First-principles data

Compound & Symmetry & expt. & Theory & Volume [Å³ per atom] \\
\hline
Ca$_{3}$Ni$_{2}$Sn$_{4}$ & #12 & - & DFT (r2SCAN) & 23.8 \\
LaC$_{2}$AtO$_{6}$ & #15 & - & DFT (r2SCAN) & 15.4 \\
Rh4AgZnGa2 & P4/mmm & - & DFT (r2SCAN) & 13.9 \\
C$_{18}$H$_{15}$BrO$_{3}$ & #2 & - & r2SCAN+rVV10 & 9.6 \\
Ca$_{3}$Pd$_{9}$B$_{2}$As & #164 & - & DFT (r2SCAN) & 17.1 \\
La$_{4}$RhPt$_{3}$ & #25 & - & DFT (r2SCAN) & 24.9 \\
YCrOTe2 & C2/m & - & DFT (r2SCAN) & 21.6 \\
Mg2Rh3Ge & P-3m1 & - & DFT (r2SCAN) & 14.1 \\
SrAuZn2In & I4mm & - & DFT (r2SCAN) & 22.7 \\
CsRb$_{3}$K$_{2}$I$_{6}$ & #12 & - & r2SCAN+rVV10 & 48.2 \\
SrCaCuO$_{3}$ & #44 & - & r2SCAN+U & 13.5 \\
Zr$_{2}$Ni$_{3}$Si$_{4}$ & #64 & - & DFT (r2SCAN) & 13.5 \\
Ta$_{3}$MoMn$_{8}$ & #156 & - & DFT (r2SCAN) & 14.1 \\
CuInS2 & P3m1 & CuInS2 (I-42d): volume 21.04 Å³/atom (diffraction) & DFT (r2SCAN) & 21.3 \\
Ag6(PF6)F6 & R-3 & - & DFT (r2SCAN) & 15.3 \\
Sr$_{4}$CuFe$_{3}$O$_{12}$ & #229 & - & r2SCAN+U & 11.4 \\
CsH2 & C2/m & - & DFT (r2SCAN) & 25.9 \\
NaCuHg$_{2}$F$_{8}$ & #65 & - & DFT (r2SCAN) & 14.4 \\
LaPdAu$_{2}$ & #59 & - & DFT (r2SCAN) & 20.9 \\
ScPtZn$_{3}$ & #221 & - & DFT (r2SCAN) & 16.0 \\
CaSnSe3 & R-3 & - & r2SCAN+rVV10 & 27.3 \\
Ti$_{7}$P$_{2}$S$_{2}$ & #44 & - & DFT (r2SCAN) & 14.7 \\
Mg$_{4}$RhAg$_{2}$ & #166 & - & DFT (r2SCAN) & 18.8 \\
Na$_{2}$HoYS$_{4}$ & #10 & - & DFT (r2SCAN) & 22.5 \\
Rb$_{2}$NaDyF$_{6}$ & #225 & - & DFT (r2SCAN) & 17.2 \\
Y$_{2}$Pd$_{4}$CuSb$_{3}$ & #115 & - & DFT (r2SCAN) & 20.5 \\
C$_{14}$H$_{16}$FeN$_{2}$O$_{6}$ & #14 & - & r2SCAN+rVV10 & 8.9 \\
K2LiVBr6 & C2/m & - & r2SCAN+U+rVV10 & 28.4 \\
Hf2PdGe2 & C2/m & - & DFT (r2SCAN) & 17.5 \\
Ra$_{2}$CuSi$_{2}$O$_{7}$ & #113 & - & DFT (r2SCAN) & 16.0 \\
MnIn$_{4}$SnS$_{8}$ & #160 & - & DFT (r2SCAN) & 23.1 \\
TiVCo$_{2}$ & #123 & - & DFT (r2SCAN) & 12.7 \\